{"formula": "LiZrIn₆", "sg": "P4/mmm, No. 123", "xc": "DFT (LDA)", "formation energy [eV per atom]": -0.2}
{"formula": "TiNiCuIn", "sg": "F4̄3m, No. 216", "xc": "DFT-HSE06", "volume [Å³ per atom]": 14}
{"formula": "Mg₂ZrO₄", "sg": "Imma, No. 74", "xc": "DFT-r2SCAN", "static dielectric constant": 13}
{"formula": "In₇As₂Sb₅", "sg": "R3m, No. 160", "case": "-1.5% axial strain in the [112̄0] direction", "xc": "DFT-PBEsol", "lattice constant a [Å]": 4.534, "lattice constant c [Å]": 77.72, "density [g/cm³]": 5.687, "mean distance to the nearest neighbour [Å]": 2.734, "shortest distance from Sb to its first shell of neighbours [Å]": 2.788, "longest distance from Sb to its first shell of neighbours [Å]": 2.833}
{"formula": "CdBiS₂I", "sg": "C2/m, No. 12", "xc": "DFT-HSE06", "density [g/cm³]": 6.186, "mean distance to the nearest neighbour [Å]": 2.668, "lattice constant a [Å]": 13.47, "lattice constant b [Å]": 4.102, "lattice constant c [Å]": 9.965, "β of the conventional cell [°]": 92.80}
{"formula": "Co₃Al₂Ge", "sg": "Cmmm, No. 65", "xc": "DFT-HSE06", "net magnetic moment [μB per atom]": 0.4}
{"formula": "BSi₂P", "sg": "I4̄2d, No. 122", "xc": "DFT-PBEsol", "elastic Debye temperature [K]": 794.2}
{"formula": "MgInCl₃", "sg": "Pm3̄m, No. 221", "xc": "SevenNet-0 (machine-learned potential)", "volume [Å³ per atom]": 25}
{"formula": "cubic perovskite strontium metasilicate", "case": "under 5 GPa", "xc": "DFT-r2SCAN", "volume [Å³ per atom]": 10, "lab value": "SrSiO3 (C2/c) at ambient pressure: volume 14.87 Å³/atom (293 K, diffraction)"}
{"formula": "CsCl₃", "sg": "R3̄m, No. 166", "xc": "HISS", "bulk modulus [GPa]": 10}
{"formula": "K₂Cd₂SSe₂", "sg": "C2/m, No. 12", "xc": "DFT-HSE06", "calculated band gap [eV]": 2.3}
{"formula": "Sr₄ZnIn", "sg": "P4/mmm, No. 123", "case": "+2.4% axial strain in the [001] direction", "xc": "r2SCAN+SOC", "volume [Å³ per atom]": 39}